First-principles data

Compound & Symmetry & Method & Remark & Result & experimental value \\
\hline
polar orthorhombic ZrO$_2$ & - & DFT-HSE06 & - & theoretical minimum direct band gap 5.63 eV; theoretical E$_{gap}$ with SO coupling 5.48 eV & ZrO2 (monoclinic, P21/c): smallest direct gap 5.3 eV (electron energy loss spectroscopy); ZrO2 (phase not stated): band gap 5.6 eV \\
Er2TeSe2 & Immm & DFT-HSE06 & 4f levels left out & theoretical minimum direct band gap 2.58 eV; theoretical E$_{gap}$ with SO coupling 1.84 eV; theoretical E$_g$^dir (with SOC) 2.50 eV & - \\
SrRhSbO$_6$ & P312 & DFT-HSE06 & - & theoretical minimum direct band gap 1.47 eV & - \\
MgZnSi2P4 & I-4 & GW (G0W0 from r2SCAN) & - & theoretical minimum direct band gap 2.22 eV; quasi-particle pole strength at the valence band top 0.77; Z factor at the conduction band edge 0.80; theoretical E$_{gap}$ with SO coupling 2.22 eV; theoretical E$_g$^dir (with SOC) 2.22 eV & - \\